DFT results

MgZnO2 [Pmc21] by HSE → calculated minimum direct band gap 3.84 eV, crystal density 4.26 g/cm3, energy relative to competing phases 40 meV/atom [lab value: MgZnO2 (alloy, P63mc): band gap = 4.5 eV (film)]
triclinic Sn(PO4)(OH) [P-1, triclinic] by r2SCANh → calculated minimum direct band gap 5.16 eV, calculated band gap in the presence of spin-orbit coupling 5.16 eV, crystal density 4.16 g/cm3, energy relative to competing phases 10 meV/atom
rhombohedral Ba3Cr2Se6 [R-3c, rhombohedral] by HSE → calculated minimum direct band gap 1.68 eV
NdTm3S6 [P21/m] by HSE (remark: 4f levels left out) → calculated minimum direct band gap 1.79 eV, calculated band gap in the presence of spin-orbit coupling 1.77 eV
monoclinic RbScSnO4 [Pm, monoclinic] by HSE → calculated minimum direct band gap 4.72 eV, crystal density 4.45 g/cm3, energy relative to competing phases 24 meV/atom
cubic Gd3Sc5O12 [Ia-3d, cubic] by HSE → calculated minimum direct band gap 5.57 eV, calculated band gap in the presence of spin-orbit coupling 5.53 eV
Sr3Ga3NbSi2O14 [P321] by HSE → calculated minimum direct band gap 5.50 eV, crystal density 4.61 g/cm3, energy relative to competing phases -10 meV/atom [lab value: density = 4.65 g/cm³ (langasite type, single crystal, 298 K)]
orthorhombic BaSm2O4 [Pnma, orthorhombic] by r2SCANh (remark: 4f levels left out) → calculated minimum direct band gap 4.47 eV
orthorhombic HfSnSe3 [Pnma, orthorhombic] by HSE → calculated minimum direct band gap 1.35 eV
monoclinic In2Te2Se [Cc, monoclinic] by HSE → calculated minimum direct band gap 1.73 eV
YCu2ScTe4 [P2/m] by PBE0 → calculated minimum direct band gap 1.93 eV, calculated band gap in the presence of spin-orbit coupling 1.29 eV, crystal density 5.80 g/cm3, energy relative to competing phases 23 meV/atom
two-layer pseudowollastonite (CaSiO3) by r2SCAN0 → calculated minimum direct band gap 7.74 eV, crystal density 2.96 g/cm3, energy relative to competing phases 17 meV/atom [lab value: density = 2.9 g/cm³ (pseudowollastonite)]
orthorhombic Mg2HgS3 [Fdd2, orthorhombic] by HSE → calculated minimum direct band gap 2.78 eV
tetragonal Cd2GeTe4 [I-4, tetragonal] by HSE06+D3 → calculated minimum direct band gap 1.34 eV, calculated band gap in the presence of spin-orbit coupling 1.05 eV, crystal density 6.15 g/cm3, energy relative to competing phases 7 meV/atom
cubic Ba2LuTaO6 [Fm-3m, cubic] by HSE → calculated minimum direct band gap 5.05 eV, calculated band gap in the presence of spin-orbit coupling 4.96 eV
orthorhombic Ba3AlSb3 [Cmce, orthorhombic] by HSE → calculated minimum direct band gap 0.98 eV
zabuyelite (Li2CO3) [C2/c] by r²SCAN → calculated minimum direct band gap 5.97 eV [lab value: optical gap = 7.5 eV (roughly, between 7.1 and 7.6 eV by the onset's assumed shape, at 295 K, by reflection electron energy loss spectroscopy)]
Cu2ZnSiSeS3 [P1] by HSE → calculated minimum direct band gap 2.68 eV, calculated band gap in the presence of spin-orbit coupling 2.67 eV
CuGeAsS [Pca21] by HSE → calculated minimum direct band gap 1.24 eV, calculated band gap in the presence of spin-orbit coupling 1.12 eV, crystal density 4.96 g/cm3, energy relative to competing phases 21 meV/atom
orthorhombic Ag3PbF6 [Cmmm, orthorhombic] by HSE → calculated minimum direct band gap 1.23 eV
monoclinic NiAu2GeO4 [P2/m, monoclinic] by r2SCAN+U → calculated minimum direct band gap 0.32 eV
orthorhombic ScGaS3 [Cmc21, orthorhombic] by HSE06+D3 → calculated minimum direct band gap 2.62 eV, crystal density 3.35 g/cm3, energy relative to competing phases 16 meV/atom
rhombohedral BiSb3Te6 [R3m, rhombohedral] by HSE → calculated minimum direct band gap 0.54 eV [lab value: BiSb3Te6 (alloy, R-3m): band gap = 0.17 eV (FTIR absorption edge)]
triclinic Na3CoO3 [P-1, triclinic] by HSE → calculated minimum direct band gap 3.49 eV